{"compound": "gallium nitride", "system": "(10-10) face, 5.5 Å slab", "method": "r²SCAN", "CBM depth below vacuum [eV]": 3.61, "expt.": "electron affinity = 4.06 eV ((10-10) face, scanning tunnelling spectroscopy in vacuum)"}